Formula; Symmetry; System; Functional; Remark; Result; experimental value
rock-salt CrN; Fm-3m; -; DFT-PBEsol; not the ground state; Θ_D (elastic) 618.4 K; -
SnSSe; P3m1; -; optB86b-vdW; -; E_f -0.46 eV atom⁻¹; -
Na2GeO3 (sodium germanate); Cmc21; under biaxial strain of +1.5% in the (001) plane; DFT-r2SCAN; -; electron effective mass 0.43 m0; -
NbW2MoSe8; Pmm2; +3% uniaxial strain along [001], other dimensions held; PBE+D3(BJ); -; "mean nearest-neighbour distance 2.548 Å; shortest Se–neighbor distance in the first coordination shell 2.541 Å; d_max from Se to its first coordination shell 2.607 Å"; -
ZrMoCN; R3m; -; DFT-PBE; -; lowest Γ-point phonon frequency excluding acoustic modes (imaginary reported as negative) 141.5 cm-1; -
VNbCN; P3m1; +3% biaxial strain in the (11-20) plane; PET-OMat-S (machine-learned potential); -; "strain energy 30.05 meV atom⁻¹; average of the two in-plane principal stresses (tension taken as positive) 15.49 GPa"; -
Mg4SnN4; P-43m; -; DFT-PBEsol; -; "ρ 3.837 g/cm3; mean nearest-neighbour distance 2.085 Å; cell parameter a 4.901 Å; mean distance between the tin site and the 4 closest atoms 2.189 Å"; -
MnFeAl2Sn2; P-4m2; under biaxial strain of -2.4% in the (001) plane; DFT (LDA); -; "density of states within about 0.2 eV of the Fermi energy 0.747 states/eV per atom; degree of spin polarisation around E_F -55.41 %; highest spin moment of any atom 1.917 μB"; -
Sn3S2Se; P-3m1; fixed Pb3S2Se cell; MACE-MPA-0 (machine-learned potential); without LO-TO splitting; highest Γ-point phonon frequency 222 cm-1; -
InAl3Sb2As2; C2; -; DFT-PBEsol; -; mean distance between the antimony site and the 4 closest atoms 2.691 Å; -
W3GeSi5; Imm2; +1.6% biaxial strain in the (001) plane, other dimensions held; DFT-PBE; doubtful; density of states within about 0.2 eV of the Fermi energy 0.111 states/eV per atom; -
WMo3S8; P-6m2; under biaxial strain of -2% in the (0001) plane; PBE+D3(BJ); -; lattice strain Δd/d_0 of the (0001) planes 0.684 %; -
Sb2Te3 (antimony telluride); C2/c; 2 GPa; RPBE+D3; doubtful; density of states within about 0.2 eV of the Fermi energy 0.386 states/eV per atom; -
Sc2AlGaN4; P-1; P-1 configuration, 80% heteroatomic pairs; DFT-PBE; -; B_0 201 GPa; -
SnPtS4; P-3m1; (0001) biaxial strain, ε_∥ = +2.25%, ε_⊥ = 0; GW (G₀W₀@PBE); -; computed bandgap energy 1.06 eV; -
In2GaAlSe6; R3; -; DFT-PBE; doubtful: it includes the strain energy of another functional's geometry; E_f -0.50 eV atom⁻¹; -
BaTi2O5 (barium dititanate); C2; under biaxial strain of -3.6% in the (100) plane; PET-OMat-S+D3(BJ) (machine-learned potential); -; volume 12.3 Å³/atom; unstrained BaTi2O5 (C2): volume = 12.70 Å³/atom (293 K, diffraction)
ScPb2SbO6; Imm2; -; MACE-MPA-0+D3(BJ) (machine-learned potential); -; E_f -2.10 eV atom⁻¹; -
SnCuO2; -; nanosheet; DFT-PBEsol; doubtful; density of states within about 0.2 eV of the Fermi energy 0.266 states/eV per atom; -
Cs2SnI6 (cesium tin(IV) iodide); Fm-3m; under biaxial strain of +1.5% in the (001) plane; DFT-PBEsol; -; "strain energy 0.668 meV atom⁻¹; average of the two in-plane principal stresses (tension taken as positive) 0.173 GPa"; -
GaNbO4 (gallium niobate); Pmc21; -; DFT-PBE; -; electron effective mass 0.92 m0; -
RbFe2Bi2; I4/mmm; spins alternating (110) planes; DFT-r2SCAN; -; "density of states within about 0.4 eV of the Fermi energy 0.596 states/eV per atom; highest spin moment of any atom 2.685 μB"; -
AuHg3; Pm-3m; -; DFT-PBE; doubtful; ⟨v_F⟩ 9.699 10⁵ m/s; -
NbTaMo2; Fm-3m; -; DFT-PBE; -; volume 16.8 Å³/atom; -